Calculated properties

DFT (LDA) run on rhombohedral Sb₂SeTe₂ in R3m (remark: doubtful: it includes the strain energy of another functional's geometry) finished: E_f = -0.15 eV/atom
HSE06@PBE run on monoclinic GaAl₂Li₃O₆ in C2/m finished: calculated lowest direct bandgap = 7.389 eV
GFN1-xTB (tight binding) run on SiSn in F-43m finished: longitudinal sound velocity vl (polycrystalline) = 4.626 km/s, S-wave velocity of the polycrystalline material = 2.304 km/s, θD^el = 255.1 K
DFT (LDA) run on wurtzite zinc(II) sulfide(10-10) surface, 6.7 Å thick film (remark: doubtful: it includes the strain energy of another functional's geometry) finished: surface energy per unit area = 0.65 J/m2
DFT-PBE run on layered hexagonal AlN in P63/mmc, (11-20) surface, 5.0 Å film finished: valence band maximum below the vacuum level = 5.08 eV; vs measured: AlN (P63mc): ionisation energy = 9.5 eV (air-exposed epitaxial film, unchanged after sputter and anneal, synchrotron ARUPS)
DFT-PBEsol run on cinnabar-type cadmium(II) telluride(10-10) surface, 9.1 Å thick film finished: ⟨dNN⟩ = 2.761 Å, separation of the film's two opposite outermost atomic planes = 8.549 Å, shortest interatomic distance = 2.705 Å
DFT-PBEsol run on B2 WMo in Pm-3m finished: density of states N(E) averaged over approximately EF ± 0.2 eV = 0.521 states/eV per atom, mean Fermi velocity ⟨vF⟩ = 6.406 10⁵ m/s
HSE06@PBE run on tetragonal AlGaN₂(110) surface in P4/mmm, 8.3 Å thick film finished: calculated band gap = 2.07 eV
MS2 run on trigonal Mg₂Au₃ in P-3m1, neutral Au-on-Mg antisite defect, Mg-rich environment, 30 atoms per supercell (remark: doubtful: it includes the strain energy of another functional's geometry) finished: E_form = 1.51 eV
DFT-PBEsol run on zinc-blende BP in F-43m, (110) surface, 8.0 Å film finished: valence band maximum below the vacuum level = 5.67 eV
PET-OMAD-S (machine-learned potential) run on monoclinic Ag₄Na₂S₃ in C2/m finished: E_f = -0.42 eV/atom
DFT (r2SCAN) run on hexagonal cesium magnesium trichloride, neutral Cu in an interstitial position, supercell size: 30 atoms finished: cell spin magnetic moment = 0.999 Bohr magnetons, largest local spin magnetic moment μ_spin = 0.281 Bohr magnetons
DFT (r2SCAN) run on cubic TiRu(110) surface in Pm-3m, 12.8 Å thick film (remark: doubtful: it includes the strain energy of another functional's geometry) finished: surface energy per unit area = 2.76 J/m2
DFT-PBE run on rhombohedral GaInSb₂ in R3m, Te on the Sb site (next to 4 In), 25% Te-doped (remark: doubtful) finished: density of states N(E) averaged over approximately EF ± 0.4 eV = 0.336 states/eV per atom
DFT (LDA) run on In2GaAl3As6 in C2/m, (100) surface, 6.8 Å film finished: ⟨dNN⟩ = 2.538 Å, separation of the film's two opposite outermost atomic planes = 4.989 Å, shortest interatomic distance = 2.443 Å
DFT-PBE run on orthorhombic AlGa₃Ni₂La₂ in Cmmm (remark: without LO-TO splitting) finished: highest Γ-point phonon frequency = 324 1/cm
DFT (r2SCAN) run on rhombohedral manganese monoxide (MnO) in R-3m, neutral Mn vacancy, Mn-rich environment, 28 atoms per supercell (remark: doubtful: it includes the strain energy of another functional's geometry) finished: E_form = 1.94 eV
CHGNet 0.3.0+D3(BJ) (machine-learned potential) run on β-trisilicon tetranitride in P6₃/m finished: mean atomic volume = 10.4 Å³/atom; vs measured: volume = 10.40 Å³/atom (295 K, diffraction)
DFT (LDA) run on sodium thallide (NaTl), (110)-cut slab, thickness: approx. 8 Å finished: density of states N(E) averaged over approximately EF ± 0.2 eV = 0.561 states/eV per atom
PBE+D3(BJ) run on monoclinic WTaS₄ in Cm finished: density of states N(E) averaged over approximately EF ± 0.4 eV = 0.322 states/eV per atom
DFT (LDA) run on FeNiI2Br2, sheet (remark: doubtful: it includes the strain energy of another functional's geometry) finished: mixing enthalpy ΔH_mix with respect to NiIBr and FeIBr in the same 2D structure = 4.686 meV atom⁻¹
PBE+D3(BJ) run on ε-indium(II) selenide, nanosheet, 1 ML finished: E_f = -0.42 eV/atom
PET-OMat-S (machine-learned potential) run on tetragonal Ir₃Pa in P4/mmm, Ru on the Ir site (site 2 of 2), +2.4% biaxial strain in the (001) plane, 1/24 doping finished: ΔE_sub = 0.59 eV
DFT-PBE run on orthorhombic Ni₂Fe₃(001) surface in Immm, 6.6 Å thick film finished: density of states N(E) averaged over approximately EF ± 0.2 eV = 0.947 states/eV per atom, spin polarization around the Fermi energy = -69.01 %, largest local spin magnetic moment μ_spin = 2.753 Bohr magnetons